wolframite-type ScTaO4, substitutional Ca on the Sc site (CaSc), sublattice concentration 1/4 by GGA-PBEsol (remark: doubtful: it includes the strain energy of another functional's geometry) => substitution energy 3.87 eV
HfTiBr5Cl3 in P1, triclinic by PBE+D3(BJ) => mean distance from Br to its nearest neighbour 2.473 Å
Sc4AlN5 in C2/m, monoclinic by r²SCAN => hole mass (harmonic mean over directions) 0.403 m_e
wurtzite AlP in P63mc, neutral P vacancy, 36-atom cell by GGA-PBEsol => mean outward shift of the defect site's first shell of neighbours -0.214 Å, largest shift of a host atom 0.316 Å
In2AlPAs2 in Cm, monoclinic, substitutional Fe on the Al site (FeAl), with 25% iron by GGA-PBE => lattice constant a 13.90 Å, lattice constant b 4.204 Å, lattice constant c 5.944 Å, mean distance from the doped site to its 4 nearest neighbours 2.405 Å, change in volume per atom -0.530 %
rutile MgF2 in P42/mnm, tetragonal, neutral interstitial H atom (H_i), supercell of 24 atoms by PBE+D3(BJ) => calculated widest gap near the Fermi level 2.878 eV, calculated gap between filled and empty levels 2.304 eV; vs experimental value: undoped MgF2 (P42/mnm): band gap = 12.4 eV (reflectance)
InAlO3(10-10) slab in P63/mmc, hexagonal, 11.3 Å slab by PBE+D3(BJ) => electron affinity 4.21 eV
PbF4 in I4/mmm, sheet, 3 layers by r2SCAN+D3(BJ) => mean distance to the nearest neighbour 2.044 Å, height between the outermost atoms 11.76 Å, mean spacing of the layers 3.928 Å
pyrite-type ZnSe2 in Pa-3, S substituting for Se, 1 in 16 by HSE => calculated widest gap near the Fermi level 1.703 eV, calculated gap between filled and empty levels 1.703 eV
IrCoNiSi6(11-20) slab in P3m1, trigonal, 7.7 Å slab by LDA (remark: doubtful: it includes the strain energy of another functional's geometry) => surface energy 1.83 J/m²
rock-salt AlAs in Fm-3m, cubic by r²SCAN => volume 18.2 Å³ per atom; vs experimental value: AlAs (F-43m): volume = 22.67 Å³/atom (diffraction)
MgSiO3(100) slab in C2/m, monoclinic, 20.7 Å slab by HSE06@PBE => calculated smallest direct gap 5.138 eV; vs experimental value: bulk MgSiO3 (enstatite, Pbca): band gap = 8.8 eV (300 K, normal-incidence specular reflectance)